Calculations on P8TeSe11 (P1) with r2SCAN+D3(BJ) yield a computed band gap of 1.77 eV. With r2SCAN, we obtain for Hf3Ge2 (P4/mbm) (-2.4% biaxial strain in the (001) plane) a cell parameter a of 6.944 Å, a c of 3.775 Å, a mass density of 12.42 g/cm³, a mean nearest-neighbour distance of 2.651 Å, a shortest Ge–neighbor distance in the first coordination shell of 2.550 Å and a longest Ge bond length in the first coordination shell of 2.832 Å. In experiments on unstrained Hf3Ge2 (U3Si2 type, P4/mbm), a = 7.06, c = 3.72 Å. Calculations on FePt2Pd (Pmmm) with MS-B86bl yield a magnetic moment of 0.99 μB/atom. Calculations on Hf3GeN (Cmcm) with PBEsol yield a mean atomic volume of 15.8 Å³ per atom. With OFR2, we obtain for La3YIn4 (P4/mmm) (+3% uniaxial strain along [100]) a DOS near E_F (about ±0.2 eV) of 0.559 states/eV per atom. With HSE06, we obtain for BaSrY2O5 (P-1) (+1.5% biaxial strain in the (001) plane) a computed band gap of 4.64 eV. With SevenNet-0 (machine-learned potential), we obtain for TiMoNi4Ag2 (P-4m2) a ΔH_f of 0.02 eV per atom. Calculations on Ti4O5 (I4/m) (+2% uniaxial strain along [001]) with HSE06 yield a computed band gap of 0.00 eV. With HSE06, we obtain for Cd3Mg3S2Se4 (P3m1) a mean atomic volume of 26.4 Å³ per atom. With r2SCAN, we obtain for Zr3NiO (Cmcm) a longest Ni bond length in the first coordination shell of 2.661 Å. Calculations on Zn2HgSe3 (P1) with r2SCAN yield a ΔH_f of -0.50 eV per atom. With r2SCAN-L, we obtain for Ta4Mo3 (I4/mmm) (+1% uniaxial strain along [100]) a DOS near E_F (about ±0.2 eV) of 0.889 states/eV per atom, an elastic strain energy of 0.884 meV atom⁻¹ and a tension-positive uniaxial stress of 2.093 GPa. Calculations on Fe7Co2Al3 (Cm) with PET-OMat-S (machine-learned potential) yield a compression modulus of 144 GPa. With HSE06, we obtain for ZrNbV2Ge2 (P4mm) a computed band gap of 0.00 eV. With LDA (VWN), we obtain for AgCu2GaS4 (Pmn21) (-3% uniaxial strain along [001]) a DOS near E_F (about ±0.4 eV) of 0.678 states/eV per atom. Calculations on Sn3In2Se3Te3 (C2/m) with r2SCAN yield a mean atomic volume of 29.3 Å³ per atom. With HSE06+D3(BJ), we obtain for C30H36Br2N2O4 (P-1) a computed direct gap E_g,dir of 2.624 eV and a hole effective mass m_h* harmonically averaged over directions of 2.789 m_e. With PBEsol, we obtain for Hf3Fe4Ga (R-3m) a DOS near E_F (about ±0.2 eV) of 0.921 states/eV per atom. Calculations on GaB2NSb2 (P3m1) with LDA yield a DOS near E_F (about ±0.2 eV) of 0.079 states/eV per atom. With Stillinger-Weber (force field), we obtain for HgZn3S3Te (R3m) a compression modulus of 96 GPa. With mBEEF, we obtain for wurtzite-derived Mg2PN3 (-1.2% biaxial strain in the (100) plane) a hole effective mass m_h* harmonically averaged over directions of 1.166 m_e. Calculations on ScB3N4 (P-43m) (P-43m order) with LDA yield a mean atomic volume of 7.6 Å³ per atom. With PBEsol, we obtain for CuCoCl3I (P1) a ΔH_f of -0.49 eV per atom. With PBEsol, we obtain for Co6Cu3AlIn2 (C2/m) (remark: without LO-TO splitting) a highest-frequency Γ mode without LO–TO splitting of 365 1/cm. Calculations on CaCrF6 (Fm-3m) with r2SCAN yield a ΔH_f of -3.26 eV per atom. Calculations on SnWS2Se2 (Pm) (at 4 GPa) with SCAN+rVV10 yield a DOS near E_F (about ±0.2 eV) of 0.226 states/eV per atom. Calculations on H4MnBi3NS6 (R3) with HISS yield a computed band gap of 2.45 eV. With r2SCAN, we obtain for MgV2O4 (Cmcm) (spins alternating (010) planes) a mean atomic volume of 9.5 Å³ per atom. Experimentally, MgV2O4 (Fd-3m) has a volume of 10.66 Å³/atom (diffraction). Calculations on C4H5BrIN3 (P-1) with rev-vdW-DF2 (remark: doubtful) yield a conduction-band effective mass of 5.58 m_e. With r2SCAN, we obtain for ZnP2 (Pna21) (at 10 GPa) a hole effective mass m_h* harmonically averaged over directions of 0.377 m_e. Measurements on ZnP2 (P21/c) at ambient pressure find a hole mass of 4.27 m_e (along a, exciton reflectivity and transmission spectra). Calculations on L10 MnPd (P4/mmm) with AM05 yield a magnetic moment of 0.00 μB/atom. With r2SCAN+D3(BJ), we obtain for CuInI4 (C2/m) (at 4 GPa) a mean atomic volume of 29.3 Å³ per atom.